Compound; Space group; Case; Theory; Remark; Result; lab value
RuWCN; P6_3mc, #186; -; revTPSS; -; density of states within about 0.2 eV of the Fermi level 0.613 states/eV per atom; -
ordered Ta0.25Nb0.75N; C2/m, #12; P = 2.5 GPa; r2SCAN; -; density of states within about 0.2 eV of the Fermi level 0.362 states/eV per atom; -
ZrSnSe2Te2; -; two-dimensional structure, uniaxial strain of +4.8% parallel to the shortest primitive vector; PBEsol; -; "density of states within about 0.2 eV of the Fermi level 0.338 states/eV per atom; uniaxial stress, positive in tension 2.231 N/m"; -
ZrTa2; I4/mmm, #139; -; PBEsol; -; density of states within about 0.2 eV of the Fermi level 1.303 states/eV per atom; -
AuCuSn2; Pmma, #51; +1.5% shear deformation between [100] and [001]; LDA; -; "density of states within about 0.2 eV of the Fermi level 0.339 states/eV per atom; energy relative to the unstrained cell 0.601 meV/atom; shear stress 0.634 GPa"; -
Si2CGe; R3m; +1% uniaxial strain along [0001]; r2SCAN+D3(BJ); -; density of states within about 0.2 eV of the Fermi level 0.207 states/eV per atom; -
Co2PCl; R3m, #160; P = 2 GPa; rev-vdW-DF2; -; "density of states within about 0.2 eV of the Fermi level 0.477 states/eV per atom; mean Fermi velocity 2.532 10⁵ m/s; spin polarisation near the Fermi level -14.63 %; largest spin moment on one atom 1.520 μB"; -
LiRh3; Imm2, #44; ε_biax = -1.6% in the (100) plane; PBE; -; "density of states within about 0.2 eV of the Fermi level 0.904 states/eV per atom; mean Fermi velocity 3.986 10⁵ m/s; mean in-plane stress, positive in tension -5.879 GPa"; -
MnNi3; Pmmm, #47; -; WC; -; "density of states within about 0.2 eV of the Fermi level 1.217 states/eV per atom; mean Fermi velocity 2.064 10⁵ m/s; spin polarisation near the Fermi level -30.98 %; largest spin moment on one atom 3.299 μB"; MnNi3 (alloy, Pm-3m): ordered moment 3.2 μB (for Mn, Neutron diffraction)
Pt2AuSn; Fm-3m, #225; same cell size and shape as Ni2AuSn; PBE; -; "density of states within about 0.2 eV of the Fermi level 0.349 states/eV per atom; mean Fermi velocity 10.46 10⁵ m/s"; -
TiWCo3Ni3; Pmm2, #25; -; PBE; -; "density of states within about 0.2 eV of the Fermi level 0.601 states/eV per atom; spin polarisation near the Fermi level -38.53 %; largest spin moment on one atom 0.326 μB"; -
Zr2VWSe8; -; two-dimensional structure, +1.2% in-plane biaxial strain; PBEsol; not the ground state; "density of states within about 0.2 eV of the Fermi level 0.589 states/eV per atom; spin polarisation near the Fermi level 35.88 %; energy relative to the unstrained cell 2.484 meV/atom; mean in-plane stress, positive in tension 0.909 N/m"; -
NbMo3; Cmmm, #65; ε_[010] = +1%, uniaxial; r2SCAN; -; "density of states within about 0.2 eV of the Fermi level 0.472 states/eV per atom; mean Fermi velocity 7.467 10⁵ m/s; energy relative to the unstrained cell 1.226 meV/atom; uniaxial stress, positive in tension 2.492 GPa"; -
AuAg2In2; Aea2, #41; P = 2 GPa; PBE; doubtful; density of states within about 0.2 eV of the Fermi level 0.373 states/eV per atom; -
TiRu; P4/nmm; on the lattice of TiCu; PBEsol; -; "density of states within about 0.2 eV of the Fermi level 0.801 states/eV per atom; mean Fermi velocity 3.356 10⁵ m/s"; -
Cs2AgTiF6; Fm-3m, #225; -; PBEsol; doubtful: the average over energy may be far from the value at the Fermi level itself, and can even change the other way; density of states within about 0.2 eV of the Fermi level 0.769 states/eV per atom; -
CuZr; Cm, #8; -; RPBE; -; density of states within about 0.2 eV of the Fermi level 0.984 states/eV per atom; -
PtCu2Al; C2/m; +2% uniaxial strain along [100]; PBE; -; "density of states within about 0.2 eV of the Fermi level 0.302 states/eV per atom; mean Fermi velocity 8.288 10⁵ m/s; energy relative to the unstrained cell 1.659 meV/atom; uniaxial stress, positive in tension 1.984 GPa"; -
Ni2Cu3; C2/m, #12; ε_[100] = -1%, uniaxial; r2SCAN; doubtful: the average over energy may be far from the value at the Fermi level itself, and can even change the other way; density of states within about 0.2 eV of the Fermi level 0.744 states/eV per atom; -
rock-salt LaAs; Fm-3m, #225; ε_biax = -1% in the (001) plane; r2SCAN; doubtful; density of states within about 0.2 eV of the Fermi level 0.038 states/eV per atom; -
LaAlSc2O6; P4/mmm, #123; -; LAK; doubtful; density of states within about 0.2 eV of the Fermi level 0.148 states/eV per atom; -
PtTa4C4Sn; P3m1, #156; -; AM05; -; density of states within about 0.2 eV of the Fermi level 0.591 states/eV per atom; -
211 MAX phase V2AlC; -; P = 3 GPa; LDA; -; density of states within about 0.2 eV of the Fermi level 0.520 states/eV per atom; -
Ba2Mn3As2O2; I-4m2, #119; ε_[110] = -3%, uniaxial; PBE; -; "density of states within about 0.2 eV of the Fermi level 0.394 states/eV per atom; largest spin moment on one atom 3.454 μB"; -